First-principles data

[mTASK] B2NP [Pmc2_1, no. 26], S replacing P, 1 in 16: computed widest gap near the Fermi level = 1.354 eV, computed gap between filled and empty levels = 0.000 eV
[GGA-PBEsol] CaTiP2O8 [C2/m, no. 12], neutral P self-interstitial, 36-atom cell: computed widest gap near the Fermi level = 2.314 eV, computed gap between filled and empty levels = 0.030 eV
[HSE] Hf2SnS6, neutral Hf vacancy in a sheet, 36-atom cell: computed widest gap near the Fermi level = 1.681 eV, computed gap between filled and empty levels = 1.681 eV
[HSE] Cs2TlTiCl6 [Fm-3m, no. 225], Ru replacing Ti, 1 in 4 (remark: doubtful): computed widest gap near the Fermi level = 1.267 eV, net spin moment of the cell = 2 μB, largest spin moment on one atom = 0.902 μB
[B3LYP] NaHgPO4 [Cmcm], Si substituting for P, 1 in 4: computed widest gap near the Fermi level = 1.619 eV, net spin moment of the cell = 1 μB, largest spin moment on one atom = 0.405 μB
[DD-r2SCANH] α-BaZrP2O8: computed widest gap near the Fermi level = 8.275 eV, computed gap between filled and empty levels = 8.275 eV
[DD-RSH-CAM] BaPdI4O12 [P1], Sn substituting for I (site 3 of 4), 8.33% Sn (remark: doubtful): computed widest gap near the Fermi level = 2.804 eV; vs measured: undoped BaPdI4O12 (P1): band gap 1.97 eV (UV-vis diffuse reflectance)
[HSE] W3MoSSe7 [Pm]: computed widest gap near the Fermi level = 1.428 eV, computed gap between filled and empty levels = 1.428 eV